Calculated properties

Q: What does r2SCAN meta-GGA give for TaW4Si10 (space group I4/mmm)?
A: The ε″ (interband, 0.5 eV) is 12, the ε″ (interband, 0.75 eV) is 9.1, the ε″ (interband, 1 eV) is 11, the ε″ (interband, 1.25 eV) is 8.1, the ε″ (interband, 1.5 eV) is 7.6 and the ε″ (interband, 2 eV) is 9.1.

Task: estimate the r2SCAN+U result for Li2MnFe(BO3)2 (space group Cc).
Answer: EFG Vzz (Mn) 2.46 ×10²¹ V/m², EFG asymmetry parameter η at the Mn site 0.41, absolute value of the nuclear quadrupole coupling constant of manganese 19.6 MHz, highest NQR transition frequency for Mn 5.70 MHz, EFG Vzz (Fe) 16.5 ×10²¹ V/m² and EFG asymmetry parameter η at the Fe site 0.19

Q: What does r2SCAN meta-GGA give for orthorhombic Ca4AlSi3 (space group Pmm2)?
A: The optical dielectric constant (real part, 633 nm) is 7.3 and the imaginary dielectric function ε2(633 nm) is 11.

Q: What does r2SCAN+U give for Ba6Co5O15 (space group P1)?
A: The band gap pressure coefficient is -19.7 meV/GPa, the computed volume deformation potential of the band gap aV is 2.09 eV, the computed volume deformation potential of the minimum direct band gap is 2.04 eV, the d ln μ/d ln V of the magnetic moment μ is 0.61 and the hydrostatic bulk modulus is 106 GPa.

Q: What does r2SCAN+rVV10 give for triclinic BaSbSe2F (space group P-1)?
A: The barium 5p occupation number per atom is 6.0, the occupied Ba 5p band center relative to the valence band maximum is -11.39 eV, the antimony 5s occupation number per atom is 1.8, the occupied Sb 5s band center relative to the valence band maximum is -8.30 eV, the antimony 5p occupation number per atom is 2.3 and the occupied Sb 5p band center relative to the valence band maximum is -2.76 eV.

Task: estimate the r2SCAN meta-GGA result for Mg3Cu8Zn (space group R3m).
Answer: ε″ (interband, 3 eV) 6.9 and ε″ (interband, 5 eV) 4.7

Task: estimate the HSE06 hybrid DFT result for orthorhombic Li2Ba3Si2 (space group Pbcm).
Answer: computed bandgap 0.6 eV

Q: What does r2SCAN meta-GGA give for cubic SrAu5 (space group F-43m)?
A: The atomic volume is 20 Å3/atom.
As measured, SrAu5 (P6/mmm) has a volume of 21.10 Å³/atom (diffraction).

Task: estimate the r2SCAN meta-GGA result for orthorhombic HfZrZn3 (space group Cmcm).
Answer: absolute value of the nuclear quadrupole coupling constant of zirconium 49.0 MHz and highest NQR transition frequency for Zr 14.6 MHz

Task: estimate the r2SCAN+rVV10 shifted to the HSE06 gap result for hexagonal K5LiAs2 (space group P6_3/mmc).
Answer: static refractive index n(0) 2.45, ε∞ 5.98, refractive index at 589 nm 2.85, long-wavelength birefringence 0.148, 589 nm birefringence 0.383 and absorption threshold for vertical transitions at α = 1 μm⁻¹ 1.19 eV

Task: estimate the r2SCAN meta-GGA result for tetragonal La2Ir4AuSb3 (space group P-4m2).
Answer: L* value 74, a* -2, b* coordinate in CIELAB colour space -1 and metric chroma C*ab 2

Q: What does r2SCAN meta-GGA give for C14 Laves phase HoRe2?
A: The plasma frequency is 3.99 eV, the root mean square (RMS) electron velocity on the Fermi surface is 4.02 ×10⁵ m/s, the product of resistivity and mean free path is 13.6 ×10⁻¹⁶ Ω m², the minimum plasma energy ħω_p is 3.89 eV, the ħω_p (max) is 4.19 eV and the product of bulk resistivity and mean free path (ρ0λ) along the optimal axis is 11.9 ×10⁻¹⁶ Ω m².

Task: estimate the r2SCAN meta-GGA result for BaCoIrGe2 (space group I-4m2).
Answer: ρλ along the worst axis 38.3 ×10⁻¹⁶ Ω m²

Q: What does r2SCAN meta-GGA give for Co7Ge3 (space group C2/m)?
A: The shear elastic modulus is 73.0 GPa, the Young's modulus E is 194 GPa, the Poisson's coefficient ν is 0.33, the density is 9.09 g/cm³, the hydrostatic bulk modulus is 190 GPa and the A^U is 0.84.

Task: estimate the r2SCAN + spin-orbit coupling result for tetragonal Fe3Co (space group P4/mmm).
Answer: magnetocrystalline anisotropy K 0.34 MJ/m³, magneto-crystalline anisotropy energy E_MCA 0.024 meV per magnetic atom, magnetic anisotropy field HK 0.34 T, magnetic hardness parameter κ 0.26, theoretical maximum energy product 587 kJ/m³ and spin magnetization 2.49 T
Experimentally, Fe3Co (phase not stated) has a saturation magnetisation of 2.504 T (298 K).

Q: What does r2SCAN+rVV10 give for orthorhombic Ho2YbSe4 (space group Pnma) (remark: 4f levels left out)?
A: The computed band gap with SOC is 0.00 eV.